DFT-PBEsol predicts that alpha-Zr (space group P6₃/mmc, hexagonal) has a lattice constant a of 3.179 Å, a lattice constant c of 5.112 Å, a density of 6.770 g/cm³ and a mean distance to the nearest neighbour of 3.147 Å. In the lab, Zr (P63/mmc) shows a = 3.231, c = 5.148 Å and a density of 6490 kg/m³ (343 K).
PBE+U predicts that AgZnVF₆ (space group P-31c, trigonal) has a lattice constant a of 5.500 Å and a lattice constant c of 9.096 Å.
DFT-PBE gives La₄S₅O (space group Cm, monoclinic) a lattice constant a of 17.10 Å, a lattice constant b of 4.284 Å, a lattice constant c of 7.790 Å, a density of 4.719 g/cm³, a mean distance to the nearest neighbour of 2.682 Å and a β of the conventional cell of 115.5 °.
DFT-r2SCAN gives SnGe (space group I-4m2, tetragonal) (+0.8% biaxial strain in the (001) plane) a lattice constant a of 4.362 Å, a lattice constant c of 18.36 Å, a density of 5.457 g/cm³, a mean distance to the nearest neighbour of 2.629 Å, a shortest distance from Ge to its first shell of neighbours of 2.554 Å and a longest distance from Ge to its first shell of neighbours of 2.660 Å.
DFT-PBEsol gives HfTiZr₂O₈ (space group P-42m, tetragonal) (-2% uniaxial strain along [001]) a lattice constant a of 5.074 Å, a lattice constant c of 4.926 Å, a density of 7.029 g/cm³, a mean distance to the nearest neighbour of 1.972 Å, a shortest distance from Hf to its first shell of neighbours of 2.038 Å and a longest distance from Hf to its first shell of neighbours of 2.348 Å.
DFT-PBEsol gives Ga₂NP (space group P3m1, trigonal) (at 5 GPa) a lattice constant a of 3.450 Å, a lattice constant c of 5.778 Å, a density of 5.143 g/cm³, a mean distance to the nearest neighbour of 2.040 Å, a shortest distance from N to its first shell of neighbours of 1.936 Å and a longest distance from N to its first shell of neighbours of 2.060 Å.
DFT-PBE gives CdMgHg2STe3 (space group Pm) a lattice constant a of 6.387 Å, a lattice constant b of 4.573 Å, a lattice constant c of 9.122 Å, a density of 5.938 g/cm³ and a mean distance to the nearest neighbour of 2.698 Å.
DFT-PBEsol gives TiNiZn₂ (space group P4/mmm, tetragonal) a lattice constant a of 2.861 Å, a lattice constant c of 6.444 Å, a density of 7.472 g/cm³ and a mean distance to the nearest neighbour of 2.525 Å.